DFT results

GeSiO4 (Pmn21, no. 31), (100) facet, thickness t = 8.3 Å / PBE0@PBE / calculated smallest direct gap 3.740 eV
monoclinic gallium monotelluride, freestanding sheet, 1L / optB88-vdW / calculated smallest direct gap 1.250 eV; vs experiment: GaTe (C2/m): band gap 1.67 eV (nanostructure, 4 layers, room-temperature photoluminescence peak)
rocksalt strontium monosulfide, (110) facet, thickness t = 6.4 Å / PBE / calculated smallest direct gap 1.345 eV; vs experiment: bulk SrS (NaCl type, Fm-3m): smallest direct gap 4.83 eV (single crystal, 2 K, direct gap at X point)
Li2TaNbO6 (Amm2), (010) surface, 6.6 Å film / HSE06@PBE / calculated smallest direct gap 5.974 eV
BAlN2 (Pmn21), (100) surface, 12.7 Å film / PBE0@PBE / calculated smallest direct gap 4.675 eV
Ga3AlN4 (P3m1, no. 156), (11-20) facet, thickness t = 7.9 Å / PBEsol / calculated smallest direct gap 1.914 eV; vs experiment: Ga3AlN4 (alloy, P63mc): band gap 3.95 eV (film, 106 nm, 300 K, spectroscopic ellipsometry)
CaF2 (Fm-3m), (111) surface, 6.4 Å film / HSE06@PBE / calculated smallest direct gap 8.761 eV; vs experiment: bulk CaF2 (fluorite, Fm-3m): smallest direct gap 11.7 eV (single crystal, Γ15-Γ1 interband transition, above exciton peak, reflection spectra)
indium(II) selenide (R3m, no. 160) / HSE06@PBE / calculated smallest direct gap 0.888 eV; vs experiment: smallest direct gap 1.35 eV (rhombohedral)
2H-stannic sulfide / HSE06@PBE / calculated smallest direct gap 2.566 eV; vs experiment: smallest direct gap 2.88 eV (CdI2 type, single crystal, forbidden direct transitions, optical absorption)
chalcopyrite-type zinc tin antimonide / HSE06 / calculated smallest direct gap 0.503 eV; vs experiment: band gap 0.4 eV (chalcopyrite)
GeSb2STe3 (R3m, no. 160) / r2SCAN+rVV10 / calculated smallest direct gap 0.426 eV
Ge2BiSb3Te8 (Cm, no. 8), freestanding sheet, 1L / HSE06@PBE / calculated smallest direct gap 0.906 eV
InBi (F-43m), (110) surface, 4.8 Å film / PBE / calculated smallest direct gap 1.088 eV
MgGeSi2O6 (R3, no. 146), freestanding sheet, 2-layer slab / HSE06@PBE / calculated smallest direct gap 3.402 eV
Sn3Ge5S3Se5 (Pm), sheet, 2 layers / HSE06@PBE / calculated smallest direct gap 1.183 eV
SnSSe (P21/m), sheet, 2 layers / PBEsol+D3(BJ) / calculated smallest direct gap 0.937 eV
MgCd2Se3 (P63mc, no. 186), (10-10) facet, thickness t = 7.5 Å / HSE06@PBE / calculated smallest direct gap 2.385 eV
LiSiNO (Pca21, no. 29), (100) facet, thickness t = 10.4 Å / HSE06@PBE / calculated smallest direct gap 5.148 eV
YBiSSe2 (R3m, no. 160), freestanding sheet, 1L / LDA / calculated smallest direct gap 1.862 eV
CdZnSe2 (R3m), (11-20) surface, 6.2 Å film / PBE / calculated smallest direct gap 1.692 eV; vs experiment: bulk CdZnSe2 (alloy, F-43m): band gap 2.1 eV (experimental value quoted from Adachi's 2009 compilation)
rhombohedral germanium(II) selenide, (11-20) facet, thickness t = 15.7 Å / PBE / calculated smallest direct gap 0.666 eV; vs experiment: bulk GeSe (Pnma): smallest direct gap 1.15 eV (single crystal, room-temperature absorption)
PdSeS (P21/c, no. 14), (010) facet, thickness t = 8.5 Å / PBE (remark: doubtful: the gap is so narrow that the bands may be crossed or inverted) / calculated smallest direct gap 0.512 eV; vs experiment: bulk PdSeS (alloy, Pbca): band gap 0.65 eV
hafnium titanate (P21212, no. 18), (010) facet, thickness t = 5.1 Å / HSE06 / calculated smallest direct gap 4.537 eV
wurtzite magnesium telluride / HSE06@PBE / calculated smallest direct gap 3.291 eV; vs experiment: band gap 3.49 eV (β, wurtzite, direct)
low quartz (silicon(IV) oxide), (0001) facet, thickness t = 10.9 Å / PBE / calculated smallest direct gap 3.880 eV; vs experiment: bulk SiO2 (P42/mnm): optical gap 8.75 eV (single crystal, 290 K, optical absorption threshold)
boron nitride (Fmm2, no. 42), freestanding sheet, 3-layer slab / non-SCC DFTB+LJ (tight binding) / calculated smallest direct gap 3.800 eV; vs experiment: BN (hexagonal (layered), P63/mmc): smallest direct gap 6.42 eV (film, 300 K, photocurrent excitation spectroscopy)
Ti2N2O (Cmc21, no. 36) / PBEsol / calculated smallest direct gap 2.184 eV
rutile (titanium(IV) oxide), (110) facet, thickness t = 16.2 Å / LDA / calculated smallest direct gap 1.602 eV; vs experiment: bulk TiO2 (rutile, P42/mnm): smallest direct gap 3.2 eV
3R-WS2 (R3m) / PBE+D3(BJ) / calculated smallest direct gap 1.929 eV; vs experiment: smallest direct gap 2.06 eV (3R, 77 K, A exciton transition energy, exciton binding not added)
SiGe (C2/m, no. 12) / PBE0@PBE / calculated smallest direct gap 2.045 eV
Cd4S2SeTe (Cm, no. 8), (010) facet, thickness t = 6.4 Å / r2SCAN / calculated smallest direct gap 2.140 eV
elemental silicon-III, (001) facet, H-terminated 10.0 Å slab / r2SCAN / calculated smallest direct gap 0.666 eV; vs experiment: bulk Si (BC8, Ia-3): band gap 0.03 eV (direct)